Calculated properties

Within PET-MAD-S 1.6 (machine-learned potential), K3NaN4Cl2 [Cm] is found to have a V/N of 21.8 Å³/atom. Experiment gives unstrained HfO2 (P21/c) a volume of 11.53 Å³/atom (diffraction). tetragonal hafnium oxide (+3% (110) biaxial strain) was studied in r2SCAN, where its V/N equals 11.5 Å³/atom. Within r2SCAN, KMgCuS2 [P2/c, No. 13] (at 1.5 GPa) is found to have a V/N of 22.2 Å³/atom. Within AM05, In5Ga2As3Sb4 [R3m, No. 160] is found to have a V/N of 30.9 Å³/atom.